- tetragonal Cs<sub>2</sub>HgGeSe<sub>4</sub> (space group I-4, No. 82): PET-OMAD-S (machine-learned potential) E<sub>f</sub> -0.71 eV/atom
- cubic NbW (space group Fd-3m, No. 227), -1% uniaxial strain along [001]: DFT-HSE06 DOS within ~0.2 eV of E<sub>F</sub> 0.603 states/eV per atom, average Fermi velocity 7.859 10⁵ m/s, strain energy E<sub>s</sub> 1.528 meV per atom, uniaxial stress (tension positive) -3.131 GPa
- monoclinic gallium sesquisulfide (space group Cm, No. 8): DFT (LDA) average volume per atom 22.5 Å3/atom [measured: Ga2S3 (Cc): volume 21.34 Å³/atom (294 K, diffraction)]
- orthorhombic Mo<sub>3</sub>Rh<sub>2</sub>Cu<sub>3</sub> (space group Amm2, No. 38): PET-MAD-S 1.6 (machine-learned potential) (remark: doubtful: it relaxed to a cell whose proportions differ from the given one's by over 8%) bulk modulus 187 GPa
- Ti2Rh (space group I4/mmm): DFT-PBEsol (remark: without LO-TO splitting) ω<sub>max</sub>(Γ) 346 1/cm
- cubic Rb<sub>2</sub>NaCaF<sub>6</sub> (space group Fm-3m, No. 225), at 6 GPa: DFT-PBEsol (remark: without LO-TO splitting) ω<sub>max</sub>(Γ) 486 1/cm
- Ti4PtLi (space group P4/mmm): DFT (LDA) DOS within ~0.2 eV of E<sub>F</sub> 0.588 states/eV per atom
- tetragonal RbNaH<sub>2</sub>Cl<sub>4</sub> (space group I422, No. 97): DFT-PBEsol electron band mass 0.44 m_e
- Sb6S3Se2Te4 (space group Cm): r²SCAN+D3(BJ) directional harmonic mean hole mass ⟨1/m<sub>h</sub>*⟩⁻¹ 0.264 m_e
- 1T-NiTe2 (space group P-3m1): DFT (LDA) DOS within ~0.2 eV of E<sub>F</sub> 0.515 states/eV per atom, average Fermi velocity 6.269 10⁵ m/s
- tetragonal ZrSe (space group P4/nmm, No. 129): DFT-r2SCAN average volume per atom 20.9 Å3/atom
- Ga4SiGeS2 (space group I-4): DFT-PBEsol average volume per atom 21.6 Å3/atom